1T-PtSe2 (P-3m1, trigonal), neutral Se self-interstitial (Se_i), under +2.4% of biaxial strain in the (0001) plane, 27-atom cell; GFN1-xTB (tight binding) (remark: doubtful: it relaxed to a cell whose proportions differ from the given one's by over 8%); density of states N(E) averaged over approximately E_F ± 0.4 eV: 0.404 states/eV per atom
theta-Al2O3 (C2/m, monoclinic); PET-OMAD-S (machine-learned potential); volume: 9 Å³ per atom; vs measured: volume = 9.37 Å³/atom (diffraction)
HfSiO4 (P2_1, monoclinic), Si-site Fe (Fe_Si) (site 1 of 2), 1 in 4; HSE06; calculated HOMO-LUMO energy gap ΔE_HL: 2.764 eV; total magnetic moment per cell: 4 Bohr magnetons; max. atomic spin moment m_s: 3.024 Bohr magnetons
AlGa4AsP3Sb (Cm, monoclinic); PBEsol; average distance d_avg from As to the 4 nearest atoms: 2.449 Å; average distance d_avg from P to the 4 nearest atoms: 2.380 Å
GdAgS2 (R3m); MACE-MPA-0 (machine-learned potential); modulus of rigidity (Hill average): 8.60 GPa; Young's modulus (Voigt–Reuss–Hill average): 23.96 GPa; elastic modulus C11: 74.10 GPa; elastic modulus C12: 43.54 GPa; elastic modulus C13: 25.13 GPa; elastic modulus C33: 35.77 GPa
BaTaS3 (P63/mmc), (10-10) surface, 6.0 Å film; PBEsol (remark: doubtful); density of states N(E) averaged over approximately E_F ± 0.2 eV: 0.280 states/eV per atom
WTaO4 (Cmmm, orthorhombic), neutral W-on-Ta antisite (W_Ta), 24-atom cell, from the pure elements; PBEsol; formation enthalpy: 1.5 eV
GeSb2Se4 (R3m, rhombohedral); rSCAN; calculated band-gap energy: 0.4 eV
GaIn3Br3 (Pm-3m, cubic), Ga-site Al (Al_Ga), 1 in 4; r2SCAN; substitutional energy: 0.3 eV
RuMoSr2O6(100) surface (I4/m, tetragonal), 11.2 Å film; MACE-MPA-0 (machine-learned potential); surface energy γ: 1.1 J/m2
Ga3InS4 (P3m1, trigonal), S-site As (As_S) (site 1 of 4), 1 in 16; PBE+D3(BJ); lattice constant a: 3.646 Å; unit-cell parameter c: 15.73 Å; mean dopant–neighbour distance over the 3 closest atoms: 2.645 Å; change in average atomic volume: 0.691 %
Ga2Al3InN6 (Cm, monoclinic), In-site Pb (Pb_In), 1 in 4; PBEsol (remark: doubtful); total magnetic moment per cell: 0.889 Bohr magnetons; max. atomic spin moment m_s: 0.158 Bohr magnetons
AlGa2AsSb2, film, in (010) orientation,, about 9 Å thick ({100} on the underlying tetragonal axes), with N for the outermost As; PBE; average nearest-neighbor distance: 2.459 Å; thickness between the outermost atoms: 7.279 Å; distance from a substituted site to the nearest host atom in the film: 1.921 Å
In2SeS, Se-site Cl (Cl_Se) in a sheet, 1 in 9; PBE; lattice constant a: 4.007 Å; thickness between the outermost atoms: 5.294 Å; mean dopant–neighbour distance over the 3 closest atoms: 2.732 Å; ΔA_atom/A_atom: 0.901 %
WC-type VN(11-20) surface, 8.1 Å film; PBE (remark: doubtful: it includes the strain energy of another functional's geometry); surface energy γ: 3.3 J/m2
gray As (R-3m, rhombohedral), neutral He in an interstitial position (He_i), 32-atom cell, from the pure elements; r2SCAN (remark: doubtful: it includes the strain energy of another functional's geometry); formation enthalpy: 1.5 eV